Task: estimate the PET-OMAD-S (machine-learned potential) result for BiIn (space group #136).
Answer: V/N 40.2 Å3/atom
In experiments on BiIn (P4/nmm), the volume is 29.88 Å³/atom (diffraction).

Q: What does r2SCAN give for Cu3Ta4 (space group #191)?
A: The length of lattice vector a is 4.925 Å, the c-axis length is 5.045 Å, the density ρ is 14.33 g/cm^3, the average nearest-neighbour interatomic distance is 2.567 Å and the average bond length from Cu to its 4 closest atoms is 2.462 Å.

Q: What does r2SCAN give for Sc2PBi (space group #194) (+1.5% biaxial strain in the (11-20) plane)?
A: The lowest ω_opt(Γ) (< 0 if imaginary) is 55.09 1/cm.

Q: What does PET-MAD-S 1.6 (machine-learned potential) give for AlGa2Zr (space group #123)?
A: The elastic modulus C44 is 51.32 GPa, the isotropic Poisson ratio (VRH) is 0.291, the vL (polycrystal) is 4.524 km s⁻¹, the isotropic aggregate VS is 2.456 km s⁻¹ and the θD from the mean sound velocity is 316.6 K.

Q: What does PET-OMat-S (machine-learned potential) give for wulfenite (PbMoO4) (space group I41/a)?
A: The V/N is 15.5 Å3/atom.
In experiments on PbMoO4 (I41/a), the volume is 14.88 Å³/atom (diffraction).

Task: estimate the TM result for YLaO2Te (space group #107).
Answer: V/N 20.4 Å3/atom

Q: What does MACE-MPA-0 (machine-learned potential) give for K2CaCd2Te4 (space group C2/m) (remark: without LO-TO splitting)?
A: The highest optical phonon frequency at Γ is 171 1/cm.

Task: estimate the LDA result for Sn2Ni5Ru (space group #139).
Answer: net magnetization 0.00 μ_B/atom

Q: What does LDA give for GeSbTe3 (space group #11) (at 2 GPa) (remark: without LO-TO splitting)?
A: The highest optical phonon frequency at Γ is 189 1/cm.

Q: What does PET-MAD-S 1.6+D3(BJ) (machine-learned potential) give for GaIn3Te2Se2 (space group #160)?
A: The incompressibility is 28 GPa.

Task: estimate the rSCAN result for Ca2KRbSb2 (space group #99).
Answer: V/N 40.4 Å3/atom

Q: What does LDA give for AlGa2InSb2As2 (space group #38)?
A: The formation energy is -0.19 eV per atom.